rutile polymorph of TiO₂, (111) layer locked in plane to the WO₂ lattice, C2/c space group, parent rutile cell with b ≥ a
functional: LDA
remark: not checked against measurements
unit-cell dimension a: 4.716 angstrom
b lattice parameter: 4.716 angstrom
c-axis lattice constant: 2.895 angstrom
volume per formula unit: 32.11 Å^3
greatest deviation of any interaxial angle from 90°: 3.5 deg

Ba-doped rutile TiO₂ with 1 Ba replacing Ti and 1 O vacancy per 8 formula units, lowest-energy configuration in the search, zero-stress geometry, symmetry Cm, a ≤ b along the parent rutile axes
functional: GGA-PBEsol
remark: not checked against measurements; the rutile cell is partly reconstructed
unit-cell dimension a: 5.049 angstrom
b lattice parameter: 5.049 angstrom
c-axis lattice constant: 2.979 angstrom
volume per formula unit: 37.02 Å^3
greatest deviation of any interaxial angle from 90°: 12.6 deg

Nb4B3C2 (space group Cmcm), axes c < a < b
functional: r²SCAN
unit cell dimension a: 3.241 angstrom
b-axis lattice constant: 37.619 angstrom
c-axis lattice parameter: 3.141 angstrom
experiment: a = 3.229, b = 37.544, c = 3.133 Å (diffraction, on the paper's own axes)

wurtzite GaN:Sc with 33.3% cation substitution and Sc columns running along the c axis, fully relaxed Ga₃₂Sc₁₆N₄₈ supercell
functional: GGA-PBEsol
a-axis length: 3.299 angstrom
c-axis lattice parameter: 5.194 angstrom

Pt11 Zr9 (space group I4/m)
functional: r²SCAN
unit cell dimension a: 10.432 angstrom
c-axis lattice parameter: 6.814 angstrom
experiment: a = 10.297, c = 6.888 Å

Al₀.₆₇Sc₀.₃₃N (wurtzite, anion-site occupancy: C 2.08%, O 2.08%), fully relaxed Al₃₂Sc₁₆CN₄₆O supercell, one special quasi-random structure
functional: HSE
remark: not checked against measurements
a-axis length: 3.269 angstrom
c-axis lattice parameter: 4.979 angstrom

rock salt Al0.83Sc0.17N with Ga on 8.33% of the cation sites, stress-free, one quasi-random Al36Sc8Ga4N48 cell
functional: LDA
a-axis length: 4.111 angstrom

(001) SrO/BaO superlattice in the rock-salt structure, alternating 1 and 1 cation layers, zero stress, space group P4/mmm, pseudocubic axes with a ≤ b
functional: r2SCAN+rVV10
remark: not checked against measurements; its symmetry isn't settled
unit-cell dimension a: 5.353 angstrom
b lattice parameter: 5.353 angstrom
c-axis lattice constant: 5.349 angstrom
volume per formula unit: 38.32 Å^3

orthorhombic Pca2_1 HfO₂ with Al and Y on 6.25% and 6.25% of the cation sites and compensating V_O on 3.12% of the O sites, fully relaxed Hf₂₈Al₂Y₂O₆₂ supercell, one special quasi-random structure
functional: r2SCAN+rVV10
remark: not checked against measurements; the polar phase is strongly distorted
a-axis length: 5.195 angstrom
unit-cell parameter b: 5.050 angstrom
c-axis lattice parameter: 5.052 angstrom

thallium monosulfide (space group R-3m)
functional: RPBE
remark: without dispersion, so weakly bound layers or chains may lie too far apart
unit-cell parameter a referred to hexagonal axes: 4.117 angstrom
lattice parameter c (hexagonal setting): 22.449 angstrom

Pt3 Sb2 (space group Ibam), lattice parameters ordered b > a > c
functional: r²SCAN
unit cell dimension a: 6.546 angstrom
b-axis lattice constant: 11.012 angstrom
c-axis lattice parameter: 5.357 angstrom

(001)-oriented SrTiO₃/SrHfO₃ perovskite superlattice, 1 and 1 cation planes in turn, stress-free, space group Pc, pseudocubic axes a ≤ b
functional: LDA
remark: not checked against measurements; its symmetry isn't settled
unit-cell dimension a: 3.942 angstrom
b lattice parameter: 3.942 angstrom
c-axis lattice constant: 3.965 angstrom
volume per formula unit: 61.59 Å^3
avg. ∠M–X–M (X = anion linking MX₆ octahedra): 163.0 deg
greatest deviation of any interaxial angle from 90°: 0.1 deg